DFT results

[HSE06@PBE] LaAgOS in P3m1, +1.6% biaxial strain in the (0001) plane, other dimensions held: calculated band gap = 1.40 eV
[DFT-PBE] ordered TiSi0.5Ge0.5 in C2/m, monoclinic, (010)-plane biaxial strain: -2.4%: calculated band gap = 0.00 eV
[DFT-HSE06] ordered Ge0.25Si0.75 in P-4m2, tetragonal: calculated band gap = 0.94 eV
[rev-vdW-DF2] wurtzite AlN in P63mc, -1.5% uniaxial strain along [11-20]: calculated band gap = 4.47 eV; vs experimental value: unstrained AlN (wurtzite, P63mc): band gap = 6.1 eV (0 K)
[DFT-PBE] MgPb2S2Se in P-3m1, trigonal: calculated band gap = 0.31 eV
[GW (G0W0@PBE)] Ge4SSeTe2 in Pm, monoclinic, at p = 1.5 GPa: calculated band gap = 0.34 eV
[revTPSS] ordered Ba0.5Sr0.5Hg5 in P6/mmm, hexagonal: calculated band gap = 0.00 eV
[DFT-PBEsol] ordered MnSe0.5Te0.5 in R3m, rhombohedral (remark: not the ground state): calculated band gap = 0.00 eV; vs experimental value: MnSe0.5Te0.5 (alloy, P63mc): band gap = 2.7 eV (film, UV-visible optical transmission)
[DFT (LDA)] GeSbScTe4 in R3m, rhombohedral, (0001)-plane biaxial strain: -1%: calculated band gap = 0.00 eV
[DFT-PBEsol] Pt2Ni2SiGe3 in Pm, +0.5% uniaxial strain along [001]: calculated band gap = 0.00 eV
[DFT-PBEsol] O6Pt3Te in R3, rhombohedral (remark: doubtful: the gap is so narrow that the bands may be crossed or inverted): calculated band gap = 0.02 eV
[PBE+D3(BJ)] high quartz (O2Si), at p = 9 GPa: calculated band gap = 5.81 eV; vs experimental value: O2Si (amorphous, fused silica) at ambient pressure: band gap = 8.9 eV
[DFT-PBE] Ga3AlP2As2 in I212121: calculated band gap = 1.14 eV
[DFT-HSE06] CdMgSSe in R3m, rhombohedral: calculated band gap = 2.38 eV
[r²SCANh] GaInO6Sc2 in P-3m1, trigonal, uniaxially strained by +1.5% along [0001]: calculated band gap = 3.34 eV
[GW (G0W0@PBE)] Mg3S2Se in P-3m1, trigonal, (11-20)-plane biaxial strain: +1%: calculated band gap = 3.12 eV
[DFT-HSE06] ZnSiN2 in R3m, +3% biaxial strain in the (10-10) plane: calculated band gap = 1.66 eV
[DFT-HSE06] Ga2Ge2O5 in P-3m1, trigonal: calculated band gap = 1.38 eV
[rVV10] Al2I2P2Zn in R3m, rhombohedral, at p = 2 GPa: calculated band gap = 0.00 eV
[DFT-r2SCAN] SrPt2 in Fd-3m, on the lattice of BaPt2: calculated band gap = 0.00 eV; vs experimental value: unstrained SrPt2 (C15, Fd-3m): band gap = 0 eV (a metal, no gap)
[DFT-PBE] β-N4Si3 in P63/m, hexagonal: calculated band gap = 4.38 eV; vs experimental value: N4Si3 (amorphous): band gap = 5.0 eV (approximate value)
[LAK] BaO9Sn3Sr2 in P-3m1, trigonal: calculated band gap = 2.52 eV
[DFT-PBEsol] AlGaNP in Pmc21, orthorhombic, (001)-plane biaxial strain: -1.5% (remark: doubtful: the gap is so narrow that the bands may be crossed or inverted): calculated band gap = 0.13 eV
[HSE06@PBE] AsNaZn in P4/nmm, tetragonal, (001)-plane biaxial strain: +1.5%: calculated band gap = 1.17 eV
[HSEsol] O2RbSc in P63/mmc, hexagonal, (0001)-plane biaxial strain: -1.5%: calculated band gap = 4.99 eV
[HSE06@PBE] Cs2I6Sn in Fm-3m, cubic, (110)-plane biaxial strain: +1%: calculated band gap = 0.98 eV
[revTPSS] GeO8SiW2 in Imm2, orthorhombic (remark: doubtful: the gap is so narrow that the bands may be crossed or inverted): calculated band gap = 0.14 eV
[GW (G0W0@PBE)] wurtzite CdTe: calculated band gap = 1.44 eV; vs experimental value: CdTe (wurtzite, P63mc): band gap = 1.53 eV (nanostructure, micro-photoluminescence)
[DFT-PBE] SnSiGe2 in Cm, +1% uniaxial strain along [100]: calculated band gap = 0.00 eV
[DFT-PBEsol] Se8TaW3 in Pmm2, orthorhombic, (010)-plane biaxial strain: -1.5%: calculated band gap = 0.00 eV
[HSE03] CdI2-type I2Mg in P-3m1, trigonal, +1.6% biaxial strain in (0001), no Poisson relaxation: calculated band gap = 4.15 eV
[HSEsol] Br6Cs2Sn in Fm-3m, cubic, fixed Cs2SnI6 cell: calculated band gap = 2.78 eV